DFT results

Mo4Cr5 (space group I4/mmm), neutral Mo vacancy, 27-atom cell
functional: HSEsol
density of states within about 0.4 eV of the Fermi level: 0.539 states/eV per atom

indium bromide InBr₂ (space group Pnna, #52)
functional: r²SCAN
lattice constant a: 7.982 Å
lattice constant b: 10.41 Å
lattice constant c: 10.53 Å
measured: a = 7.976, b = 10.366, c = 10.388 Å (single crystal, single-crystal diffraction, on the paper's own axes)

intermetallic Hf₃Zr₃GaBi₂ (space group P6̄2m, #189), (101̄0) facet, thickness t = 13.2 Å
functional: r²SCAN
surface energy: 1.49 J/m²

Hg₂Zn₂S₃Se (space group Cm, #8)
functional: HSE06
computed band gap: 1.38 eV

ZrIBr₂ (space group Amm2, #38), V_Br⁰ (site 3 of 3), supercell of 32 atoms
functional: LDA
computed gap between filled and empty levels: 0.000 eV

ytterbium nickel arsenide YbNi₄As₂ (space group P4₂/mnm, #136), (0 0 1) facet, thickness t = 7.4 Å
functional: r²SCAN+rVV10
work function: 4.32 eV

Zn₂Cd₂STe₃ (space group Cmm2, #35)
functional: r²SCAN
computed band gap: 1.11 eV

NbRh (space group P21/m), (010) surface, 11.4 Å film
functional: optPBE-vdW
density of states within about 0.2 eV of the Fermi level: 1.018 states/eV per atom

double perovskite Ba₂ScSbO₆, S_O, 1 out of 24
functional: BLYP
remark: doubtful: it includes the strain energy of another functional's geometry
substitution energy: 3.97 eV

Ca3Au2AgIn3 (space group P-62m), (10-10) surface, 20.5 Å film
functional: vdW-DF3-opt2
remark: doubtful
density of states within about 0.2 eV of the Fermi level: 0.483 states/eV per atom

iridium cobalt silicide Ir₃CoSi₂ (space group Pmc2₁, #26), Co_Ir⁰ (next to 8 Ir and 5 Si), supercell of 24 atoms
functional: HSE06
density of states within about 0.4 eV of the Fermi level: 0.274 states/eV per atom
spin polarisation near the Fermi level: 4.32 %
net spin moment of the cell: 9.213 μB
largest spin moment on one atom: 2.133 μB

intermetallic YAu₈Al₂ (space group C2/m, #12), (1 1 0) facet, thickness t = 4.0 Å
functional: PET-OMAD-S (machine-learned potential)
surface energy: 1.05 J/m²

potassium uranium oxide K₂UO₄ (space group I4/mmm, #139), (0 0 1) facet, thickness t = 6.6 Å
functional: HSE06
mean distance to the nearest neighbour: 2.260 Å
distance between the film's outermost nuclei: 3.873 Å
shortest distance between two atoms: 1.885 Å

intermetallic Sr₄Mg₃Al (space group P4/mmm, #123)
functional: PBEsol
volume: 33.6 Å³ per atom

potassium lead phosphide KPbP (space group P6₃mc, #186), K_Pb⁰, 24-atom simulation cell, with respect to the elemental phases
functional: SevenNet-0 (machine-learned potential)
formation energy: 0.34 eV

La2Cu3Al (space group P63/mmc)
functional: r²SCAN+SOC
remark: doubtful: it includes the strain energy of another functional's geometry
formation energy: -0.28 eV per atom

magnesium lead tin sulfide MgPb₃SnS₅ (space group Cm, #8), In_Pb (site 2 of 3), 1 out of 9
functional: HSE06
computed widest gap near the Fermi level: 0.444 eV
computed gap between filled and empty levels: 0.000 eV

intermetallic CoNi₃Cu₂ (space group P4mm, #99), (1 1 0) facet, thickness t = 7.0 Å
functional: r²SCAN
net magnetic moment: 0.67 μB per atom

InAl₂BP₄ (space group C2, #5)
functional: r²SCAN
lattice constant a: 7.656 Å
lattice constant b: 10.75 Å
lattice constant c: 3.783 Å

Hf4GaSnN2 (space group P-6m2)
functional: PBEsol
remark: without LO-TO splitting
highest zone-center phonon frequency: 540 cm⁻¹

K2NaYCl6 (space group R-3)
functional: r²SCAN
volume: 28.6 Å³ per atom

BaSrCrO4 (space group P21/m), (110) surface, 8.0 Å film
functional: r²SCAN+rVV10
electron affinity: 1.34 eV

intermetallic Ba₂SrAg (space group R3m, #160)
functional: PBEsol
formation energy: -0.05 eV per atom

KCu2NbSe4 (space group Pm), Cd substituting for Cu (site 2 of 2), 1 in 8
functional: HSE06
computed widest gap near the Fermi level: 1.361 eV
computed gap between filled and empty levels: 0.756 eV
net spin moment of the cell: 1 μB
largest spin moment on one atom: 0.600 μB